First-principles data

LDA run on orthorhombic germanium(II) sulfide, atomically thin sheet, layer count 3 finished: electron affinity = 3.85 eV; vs experiment: GeS (Pnma): electron affinity 4.11 eV (photoemission ionisation energy minus band gap)
rev-vdW-DF2 run on tungstenite (tungsten(IV) sulfide) (space group #194), atomically thin sheet, layer count 5 finished: electron affinity = 4.30 eV; vs experiment: WS2 (R3m): electron affinity 3.62 eV (film, 1 layer, inverse photoemission with UPS)
MS2 run on orthorhombic perovskite scandium orthoaluminate, (001) surface, 5.0 Å thick finished: electron affinity = 2.64 eV
HSE06 run on ZnSe, (110) film, about 8 Å thick, with S for the outermost Se finished: electron affinity = 3.40 eV
r²SCAN+D3(BJ)-ATM run on Sc3InN4 (space group #123), (110) surface, 11.4 Å thick finished: electron affinity = 2.79 eV
r²SCAN+D3(BJ) run on β-trigermanium tetranitride (space group #176), (0001) surface, 7.8 Å thick finished: electron affinity = 5.15 eV
PBE run on t-zirconium(IV) oxide, (100) surface, 7.2 Å thick finished: electron affinity = 2.34 eV; vs experiment: ZrO2 (phase not stated): electron affinity 2.4 eV
LDA run on chalcopyrite CuGaSe2 (space group I-42d), (110) surface, 5.9 Å film finished: electron affinity = 4.98 eV; vs experiment: CuGaSe2 (I-42d): electron affinity 4 eV
revPBE run on boron nitride (space group #187), atomically thin sheet, layer count 3 finished: electron affinity = 1.18 eV; vs experiment: BN (cubic, F-43m): electron affinity -0.3 eV
HSE06 run on α-quartz silicon(IV) oxide (space group #154), (0001) surface, 5.5 Å thick finished: electron affinity = 4.21 eV; vs experiment: SiO2 (phase not stated): electron affinity 0.9 eV
PBE+D3(BJ) run on germanium carbide, atomically thin sheet finished: electron affinity = 2.74 eV
PBEsol run on tetragonal ZrOS (space group P4/nmm), (100) surface, 10.7 Å film finished: electron affinity = 4.45 eV
PBEsol run on Al2PSb (space group #156), (11-20) surface, 6.1 Å thick finished: electron affinity = 4.63 eV
rev-vdW-DF2 run on W2MoS4Se2 (space group #8), atomically thin sheet, 1-layer-thick film (remark: doubtful) finished: electron affinity = 4.04 eV
PBEsol run on In2TeS, sheet finished: electron affinity = 4.45 eV
LDA run on SnGeSeTe (space group #160), (11-20) surface, 8.3 Å thick finished: electron affinity = 4.28 eV